DFT-HSE06 predicts that dibarium titanate (C2/m) has a calculated minimum direct energy gap of 5.46 eV. DFT-HSE06 predicts that Ba2YGaTe5 (Cmc21) has a calculated minimum direct energy gap of 1.09 eV. Experiment gives it a band gap of 1.08 eV (powder, diffuse reflectance). DFT-HSE06 gives RaSr2Br6 (P-3m1) a calculated minimum direct energy gap of 5.68 eV. DFT-HSE06 predicts that silver orthovanadate (R3m) has a calculated minimum direct energy gap of 2.59 eV. DFT-HSE06 predicts that Cs2BiCuBr6 (Fm-3m) has a calculated minimum direct energy gap of 2.80 eV. DFT-HSE06 gives Lu2SnS4 (Fd-3m) a calculated minimum direct energy gap of 2.11 eV. DFT-HSE06 predicts that chromous sulfide (Cccm) has a calculated minimum direct energy gap of 2.63 eV. DFT-HSE06 gives NaAuF2 (R-3m) a calculated minimum direct energy gap of 4.47 eV, a theoretical density of 6.71 g/cm³ and a decomposition energy (negative if stable) of 47 meV atom⁻¹.